Simulation summary

Hf2Ta3C5 [No. 166], -1% strain applied along the [1-100] axis | RPBE | cell volume per atom 11.8 Å^3/atom
Fe3CoPtNi [P4mm], -0.5% biaxial strain in the (001) plane | SevenNet-l3i5 (machine-learned potential) | cell volume per atom 11.8 Å^3/atom
Mg2AuCu3 [No. 166], (0001) plane strained biaxially by -0.75% | DFT-PBE | cell volume per atom 15.6 Å^3/atom
A15 Ta3Ge [No. 223] | MACE-MPA-0 (machine-learned potential) | cell volume per atom 16.7 Å^3/atom
CuIn2GeO6 [No. 187], (11-20) plane strained biaxially by +3% | CHGNet 0.3.0 (machine-learned potential) | cell volume per atom 12.3 Å^3/atom
WVC2 [Pmm2] | DFT-PBE | cell volume per atom 10.0 Å^3/atom
MgZnAl4O8 [No. 216] | MACE-MPA-0 (machine-learned potential) | cell volume per atom 9.7 Å^3/atom
IrCo2NiSi8 [No. 123], P = 4 GPa | PET-MAD-S 1.6 (machine-learned potential) | cell volume per atom 13.0 Å^3/atom
MgAl2SnO6 [R32] | DFT-PBEsol | cell volume per atom 9.6 Å^3/atom
EuZnAl [Pnma] | PBE+U | cell volume per atom 23.5 Å^3/atom
Tl4Ga4S3Se5 [P3m1], +1% biaxial strain in the (0001) plane | DFT (LDA) | cell volume per atom 25.4 Å^3/atom
Au2AgSn [No. 187] | DFT-PBEsol | cell volume per atom 21.1 Å^3/atom
FeCl2 [R-3m], +1.5% biaxial strain in the (0001) plane | rev-vdW-DF2 | cell volume per atom 20.7 Å^3/atom [experimental value: unstrained FeCl2 (R-3m): volume = 21.91 Å³/atom (diffraction)]
Ba2TiFeO6 [No. 123] | PET-OMat-S (machine-learned potential) | cell volume per atom 13.2 Å^3/atom
zinc telluride (ZnTe) [No. 186] | PBE+D3 | cell volume per atom 28.8 Å^3/atom [experimental value: ZnTe (F-43m): volume = 28.22 Å³/atom (diffraction)]
Ta2NbN3 [No. 155], (10-10) plane strained biaxially by +0.8% | DFT-PBEsol | cell volume per atom 10.8 Å^3/atom
Na2MgSn [No. 194], (0001) plane strained biaxially by +1.5% | DFT-PBEsol | cell volume per atom 27.9 Å^3/atom [experimental value: unstrained Na2MgSn (P63/mmc): volume = 27.85 Å³/atom (293 K, diffraction)]
MgCdSSe [No. 25], (001) plane strained biaxially by -1% | DFT-PBEsol | cell volume per atom 25.1 Å^3/atom
α-MgCl2 [R-3m], +1% biaxial strain in the (0001) plane | PBEsol+D3(BJ) | cell volume per atom 21.1 Å^3/atom [experimental value: unstrained MgCl2 (R-3m): volume = 21.88 Å³/atom (diffraction)]
CdHgZn2S4 [No. 156] | DFT-PBEsol | cell volume per atom 22.1 Å^3/atom
AuTlI4 [P21/c], +0.5% biaxial strain in the (001) plane | rev-vdW-DF2 | cell volume per atom 39.9 Å^3/atom
YSc2InN4 [No. 10], (001) plane strained biaxially by +2.25% | DFT-PBEsol | cell volume per atom 12.7 Å^3/atom
ordered IrGe0.25Si0.75 [No. 146] | PET-OMat-S (machine-learned potential) | cell volume per atom 14.0 Å^3/atom
RbV2O5 [No. 59] | SevenNet-0 (machine-learned potential) | cell volume per atom 16.7 Å^3/atom
ordered Mg0.5Zn0.5O [No. 164], -1.2% strain applied along the [11-20] axis | DFT-PBEsol | cell volume per atom 9.5 Å^3/atom
In6PAs5 [No. 156], (0001) plane strained biaxially by -1.2% | r2SCAN+D3(BJ)-ATM | cell volume per atom 27.2 Å^3/atom
Cd3Hg2S2Te3 [No. 8], (001) plane strained biaxially by -1.5% | PET-OMat-S (machine-learned potential) | cell volume per atom 31.8 Å^3/atom
AlGaNAs [No. 1] | DFT (r2SCAN) | cell volume per atom 16.4 Å^3/atom
Ba2ZnBiSb [No. 46], (100) plane strained biaxially by -1.2% | PET-OMat-S (machine-learned potential) | cell volume per atom 37.3 Å^3/atom
ZnWO4 [P2/c] | revPBE | cell volume per atom 11.7 Å^3/atom [experimental value: volume = 11.03 Å³/atom (diffraction)]
Ca2SrSnF8 [No. 99] | PBE+D3(BJ) | cell volume per atom 15.4 Å^3/atom
Sr2SbVO6 [No. 6], -1% strain applied along the [100] axis | DFT-PBE | cell volume per atom 16.3 Å^3/atom